Calculated properties

RbCuZrSe3 (Cmcm, orthorhombic) (geometry: r2SCAN-rVV10) was studied in r²SCAN0, where its calculated lowest direct bandgap equals 1.85 eV. In experiments on RbCuZrSe3 (Cmcm), the band gap is 0.95 eV (diffuse reflectance).

Within revPBE+D3, MnGeO3 (Pbca) (remark: D3 may have made this false; in its own antiferromagnetic order) is found to have a total magnetic moment per atom of 0.00 μB per atom.

Na2In2GeSe6 (Cc) was studied in PBE0, where its a equals 12.725 Å, its b-axis lattice constant equals 8.344 Å, its c equals 12.974 Å and its interaxial angle β equals 108.35 °.

tongbaite (Cr3C2) was studied in MS2, where its a equals 5.537 Å, its b-axis lattice constant equals 2.795 Å and its c equals 11.400 Å. Measurements on it find a = 5.533, b = 2.829, c = 11.472 Å (diffraction, on the paper's own axes).

Within HSEsol, L12 LuPt3 (Pm-3m) is found to have an E_f of -1.17 eV atom⁻¹.

Y-123 (Ba2YCu3O7) was studied in r²SCAN+rVV10, where its shear modulus (isotropic average) equals 68.5 GPa, its isotropic Young's modulus equals 176 GPa, its isotropic Poisson ratio ν equals 0.282, its elastic constant C11 equals 247 GPa, its elastic constant C12 equals 131 GPa and its elastic constant C13 equals 72.8 GPa. Experimentally, it has a shear modulus of 38.9 GPa (207 K, bulk YBCO with microcracks), a Young's modulus of 157.9 GPa (powder, 0 K, ultrasonic pulse-echo) and a Poisson's ratio of 0.163 (4.2% porosity).

hardystonite (Ca2ZnSi2O7) was studied in PBEsol, where its E_f equals -2.81 eV atom⁻¹.

B1 CrN was studied in MS2 (remark: without LO-TO splitting), where its highest-frequency Γ mode without LO–TO splitting equals 438 cm⁻¹. When CrN (Fm-3m) is measured, the highest zone-centre phonon is 403 cm⁻¹ (film, 300 K, far-infrared ellipsometry).

Within PBEsol+U, rock salt TmTe (Fm-3m, cubic) (4f states included as valence states) is found to have an elastic constant C33 of 107 GPa, an elastic constant C44 of 19.5 GPa and an elastic constant C66 of 19.5 GPa. Experimentally, TmTe (Fm-3m) has a C44 of 18.6 GPa.

cubic Laves phase LaAl2 (Fd-3m, cubic) was studied in AM05, where its mean atomic volume equals 21.7 Å³/atom.

AlCl3 (C2/m) was studied in HSE06+D3, where its E_f equals -1.76 eV atom⁻¹. In experiments on it, the formation enthalpy is -166.2 kcal/mol (298 K).

tugarinovite (MoO2) was studied in HSEsol, where its mean atomic volume equals 10.7 Å³/atom. In the lab, MoO2 (P21/c) shows a volume of 10.83 Å³/atom (diffraction).

rock salt SrSe (geometry: r2SCAN-rVV10) was studied in G0W0@HSE06, where its calculated electronic band gap equals 4.17 eV. Experimentally, it has a band gap of 3.81 eV (NaCl structure, 2 K, indirect, X-Gamma).

Within MS2, CuCrO2 (R-3m) is found to have a K0 of 171 GPa. Experiment gives it a bulk modulus of 156 GPa (3-layer polytype, powder, synchrotron XRD in diamond anvil cell).

Within r²SCANh, tetragonal SrC2 is found to have an a of 4.099 Å and a c of 6.800 Å. In experiments on it, a = 4.11 Å.

zinc blende BP (F-43m, cubic) (using the r²SCAN-relaxed structure) was studied in DD-r²SCANH, where its calculated electronic band gap equals 2.00 eV. When it is measured, the band gap is 2.0 eV (adamantine, 300 K).

Sr2ZnSn2OS6 (P-421m) (on the r2SCAN structure) was studied in HSE06, where its calculated lowest direct bandgap equals 3.15 eV. In the lab, it shows a band gap of 3.52 eV.

Within HSEsol, thenardite-type Cd2SiO4 is found to have a calculated lowest direct bandgap of 3.35 eV.

Within HSE06+D3, CrB-type ScSi (Cmcm, orthorhombic) is found to have an a of 3.917 Å, a b-axis lattice constant of 9.730 Å and a c of 3.596 Å. As measured, ScSi (Cmcm) has a = 3.988, b = 9.882, c = 3.659 Å (powder, experimental cell quoted from ICSD 42946, on the paper's own axes).

beta-K2SO4 was studied in vdW-DF3-opt2, where its shear modulus (isotropic average) equals 19.6 GPa, its isotropic Young's modulus equals 49.8 GPa, its isotropic Poisson ratio ν equals 0.268, its elastic constant C11 equals 68.7 GPa, its elastic constant C12 equals 23.7 GPa and its elastic constant C13 equals 22.4 GPa. Experiment gives K2SO4 (Pnma) a shear modulus of 17.4 GPa, a Young's modulus of 44.1 GPa and a Poisson's ratio of 0.27.

RhGa3 (P42/mnm) was studied in HSE06+D3, where its E_f equals -0.57 eV atom⁻¹. Experiment gives it a formation enthalpy of -179 kJ/mol (by direct synthesis calorimetry).

gamma-Ag2WO4 was studied in HSE06, where its E_f equals -1.26 eV atom⁻¹. As measured, Ag2WO4 (phase not stated) has a formation enthalpy of -221.2 kcal/mol, or -1.37 eV/atom (298 K).

NaCl-type UN was studied in HSE06+D3, where its total magnetic moment per atom equals 0.12 μB per atom.

marcasite-type CrSb2 was studied in r²SCAN+rVV10 (remark: in its own antiferromagnetic order), where its total magnetic moment per atom equals 0.00 μB per atom. In experiments on CrSb2 (I4/mcm), the saturation moment per atom is 0.4 μB (saturation moment).